Calculated properties

Calculations on the (001) surface of Hf2PtAu [P21/m] (12.6 Å film) with PBEsol yield a calculated band-gap energy of 0.00 eV. Calculations on the (100) surface of TaFe2Pt [I-4m2] (5.6 Å thick film) with HSE06 yield a calculated band-gap energy of 0.00 eV. With optB86b-vdW, we obtain for the (100) surface of ScGe2 [Cmcm] (3.9 Å thick film) a calculated band-gap energy of 0.00 eV. In the lab, bulk ScGe2 (Cmcm) shows a band gap of 0 eV (a metal, no gap). With r2SCAN+rVV10, we obtain for the (110) surface of WRh [P4/mmm] (9.7 Å thick film) a calculated band-gap energy of 0.00 eV. As measured, bulk WRh (phase not stated) has a band gap of 0 eV (a metal, no gap). Calculations on the (101) surface of RhPd4Zn5 [P4/mmm] (11.9 Å film) with HISS yield a calculated band-gap energy of 0.00 eV. With HSEsol, we obtain for HfZn3AlGa2 [C2/m] a calculated band-gap energy of 0.00 eV. With HSE06, we obtain for the (11-20) surface of CsAuF6 [R-3] (8.0 Å thick film) a calculated band-gap energy of 4.78 eV. Calculations on the (110) surface of BeGeSb2 [I-42d] (4.1 Å thick film) with HISS yield a calculated band-gap energy of 1.16 eV. With HSE06, we obtain for angelellite (Fe4As2O11) (remark: not the ground state) a calculated band-gap energy of 2.38 eV. Calculations on the (110) surface of Mg3AuAg2 [P4/mmm] (9.3 Å thick film) with mBEEF yield a calculated band-gap energy of 0.00 eV. With HSE06, we obtain for SnPb3O8 [Pm] a calculated band-gap energy of 0.78 eV. Calculations on the (010) surface of Cu6Zn5Al [Cmmm] (12.6 Å thick film) with r2SCAN+rVV10 yield a calculated band-gap energy of 0.00 eV. Calculations on the (100) surface of ordered RbCl0.8I0.2 [C2/m] (6.8 Å thick film) with HSE06 yield a calculated band-gap energy of 4.21 eV. With HSE06, we obtain for the (110) surface of ScNbO4 [C2/m] (11.1 Å film) a calculated band-gap energy of 5.08 eV. When bulk ScNbO4 (monoclinic wolframite-type, P2/c) is measured, the band gap is 4.8 eV (powder, UV-vis diffuse reflectance). With HSE06, we obtain for the (100) surface of Au3Ge2 [P-1] (4.9 Å film) a calculated band-gap energy of 0.00 eV. Calculations on the (10-10) surface of Hf2As [P-62m] (6.2 Å thick film) with HSE06 yield a calculated band-gap energy of 0.00 eV. With PBEsol, we obtain for AlP [P4_2/mnm] a calculated band-gap energy of 1.67 eV. Measurements on AlP (phase not stated) find a band gap of 2.5 eV (rounded value). Calculations on the (010) surface of Pb3SnS4 [P21/m] (6.2 Å film) with HSEsol yield a calculated band-gap energy of 1.18 eV. Calculations on the (110) surface of Ti2Ni2AlBi [I-42d] (6.2 Å thick film) with r2SCAN yield a calculated band-gap energy of 0.00 eV. Calculations on BeP2 [P2_1/c] with r2SCAN yield a calculated band-gap energy of 1.24 eV. Calculations on the (010) surface of TlI3 [Pnma] (9.3 Å thick film) with HSE06 yield a calculated band-gap energy of 2.42 eV. Calculations on ScInCrF6 [C2] with PBEsol+DMFT yield a calculated band-gap energy of 3.36 eV. Calculations on the (001) surface of NaSO2 [P2/c] (5.8 Å film) with r2SCAN yield a calculated band-gap energy of 3.03 eV. With r2SCAN, we obtain for the (100) surface of Fe2Pd8Al [C2/m] (13.2 Å thick film) a calculated band-gap energy of 0.00 eV.